Simulation summary

WC predicts that tantalum at the zirconium position in tetragonal V2Zr [No. 141] (+2.4% equibiaxial strain parallel to (001), Ta doping level 25%) has a DOS within ~0.4 eV of EF of 1.650 states/eV per atom.
DFT (PBE) gives trigonal CrAgCs2Cl6 [No. 164] a calculated largest energy gap near the Fermi level of 1.568 eV and a calculated energy separation between the highest filled and lowest empty states of 1.568 eV.
PBE+D3(BJ) predicts that a neutral sulfur-site vacancy in trigonal PtSnS2Se2 [No. 164] (supercell size: 24 atoms, reference: pure elements) has a defect formation energy of 1.78 eV.
hybrid DFT (HSE06) gives trigonal SnPb2SSe2 [No. 156] a calculated band gap Eg of 0.57 eV.
MACE-MPA-0 (machine-learned potential) predicts that the (100) facet of orthorhombic WVN2 [No. 44] (film 4.2 angstroms in thickness) has a γ_surf of 2.03 J m-2.
DFT (PBEsol) predicts that bismuth at the tin position in trigonal ordered Sn0.25Si0.75C [No. 156] (sublattice concentration 1/4) has a lattice parameter a of 3.200 Å, a lattice constant c of 10.67 Å, an average nearest-neighbor distance at the 4-coordinate dopant site of 2.221 Å and a per-atom volume change ΔV/V0 of 1.387 %.
DFT (r2SCAN) gives a neutral Al vacancy (site 2 of 3) in LuAl3O6 [R3] (40-atom cell) a calculated largest energy gap near the Fermi level of 5.372 eV and a calculated energy separation between the highest filled and lowest empty states of 0.000 eV.
PET-OMat-S+D3(BJ) (machine-learned potential) predicts that a neutral W interstitial in WSe2 [P63/mmc] (under -3% of biaxial strain in the (0001) plane, 24-atom cell, Se-rich) has a defect formation energy of 5.93 eV.
DFT (PBEsol) gives bromine at the tellurium position (4-fold site) in a sheet of lanthanum tritelluride (sublattice concentration 1/24) an energy of substitution of -1.89 eV.
hybrid DFT (HSE06) predicts that a neutral silicon-site vacancy (site 1 of 2) in monoclinic silica [No. 4] (supercell of 36 atoms) has a calculated largest energy gap near the Fermi level of 3.138 eV, a calculated energy separation between the highest filled and lowest empty states of 2.949 eV, a total spin moment per cell of 4 Bohr magnetons and a largest single-site spin moment (m_max) of 0.826 Bohr magnetons. Experimentally, undoped SiO2 (quartz, P3121) has a band gap of 9.0 eV (approximate).
DFT (r2SCAN) predicts that a niobium substitutional in bcc tungsten (dopant: Nb, 12.5%) (remark: doubtful: the k-mesh, or the interpolation on it, may be too coarse) has a DOS within ~0.4 eV of EF of 0.399 states/eV per atom.
DFT (r2SCAN) gives the (010) facet of monoclinic KO3Cl [No. 11] (film 11.2 angstroms in thickness) a VBM depth below vacuum of 7.02 eV.
DFT (PBEsol) gives orthorhombic SnTl2Hf4 [No. 65] a ΔHf of -0.02 eV/atom.
DFT (PBEsol) gives the (11-20) facet of rhombohedral Ag3Au [No. 166] (film 7.2 angstroms in thickness) a ⟨dNN⟩ of 2.792 Å, a slab thickness between the outermost nuclei of 5.617 Å and a shortest interatomic distance d_min of 2.760 Å.
DFT (PBE) gives monoclinic MnNaF4 [No. 14] a largest single-site spin moment (m_max) of 3.643 Bohr magnetons. Measurements on it find an ordered moment of 3.5 μB (for Mn, 4 K, neutron powder diffraction).
RPBE gives the (100) facet of orthorhombic PdK2As2 [No. 63] (film 13.2 angstroms in thickness) (remark: doubtful: it includes the strain energy of another functional's geometry) a γ_surf of 0.24 J m-2.
DFT (PBEsol) gives a two-dimensional crystal of MoW2Te2S2Se2 (remark: doubtful) a me* of 0.51 m₀.
r²SCAN+rVV10 predicts that zinc blende cupric oxide has a DOS within ~0.4 eV of EF of 1.031 states/eV per atom.
DFT (PBE) predicts that the (10-10) facet of rhombohedral ordered Sc0.5Ga0.5N [No. 166] (film 5.4 angstroms in thickness) (remark: doubtful: the cells may differ in a second way, such as a distortion that only some of them made, so their differences needn't come from the stated change) has a γ_surf of 1.29 J m-2.
hybrid DFT (HSE06) predicts that YScTaNbO8 [P2] has a calculated band gap Eg of 5.26 eV.
LAK gives tetragonal Hg2MgTe3 [No. 119] (remark: doubtful: it includes the strain energy of another functional's geometry) a ΔHf of -0.32 eV/atom.
DFT (PBEsol) gives a neutral oxygen-site vacancy (site 4 of 4) in orthorhombic Ru3WO8 [No. 47] (supercell of 24 atoms) (remark: doubtful: the cells may differ in a second way, such as a distortion that only some of them made, so their differences needn't come from the stated change) a DOS within ~0.4 eV of EF of 0.752 states/eV per atom.
DFT (PBEsol) gives zinc at the indium position (site 1 of 2) in rhombohedral ordered In0.4Ga0.2Al0.4P [No. 160] (sublattice concentration 1/8) (remark: doubtful: the moment doesn't fit the electron count, so bands are partly filled on this k-mesh) a total spin moment per cell of 0.518 Bohr magnetons and a largest single-site spin moment (m_max) of 0.037 Bohr magnetons.
DFT (PBEsol) predicts that sulfur at the carbon position (next to 6 Mo) in hexagonal ordered W0.25Mo0.75C [No. 194] (sublattice concentration 1/16) has a DOS within ~0.4 eV of EF of 0.310 states/eV per atom.